Calculated properties

| compound | symmetry | method | average volume per atom [Å3/atom] | observed |
|---|---|---|---|---|
| monoclinic Cu2Sn2AsBiSb2 | C2 | HSE12s | 28 | - |
| ZrAuGa2 | P4/mmm | PET-MAD-S 1.6 (machine-learned potential) | 17 | - |
| Li2AgAsS4 | I-42m | DFT (r2SCAN) | 21 | - |
| CaNbOsGa | F-43m | DFT-PBEsol | 17 | - |
| triclinic ordered MgAg2SiSe2.5S1.5 | P1 | DFT-PBEsol | 23 | - |
| orthorhombic Hg3SeTe2 | Imm2 | DFT-PBEsol | 33 | - |
| orthorhombic BaPbSnO4 | Cmcm | hybrid DFT (HSE06) | 16 | - |
| ZnRh2In | Fm-3m | HISS | 15 | - |
| rhombohedral ordered Cd0.25Zn0.75Se0.25Te0.75 | R3m | Stillinger-Weber (force field) | 28 | - |
| cubic TiS2 | Fd-3m | HSEsol | 19 | TiS2 (C2/m): volume 39.12 Å³/atom (diffraction) |
| rhombohedral Cd2Be3S3Se2 | R3m | DFT (r2SCAN) | 20 | - |
| tetragonal Cs2NaInBr2Cl4 | I4/mmm | r2SCAN+D3(BJ) | 31 | - |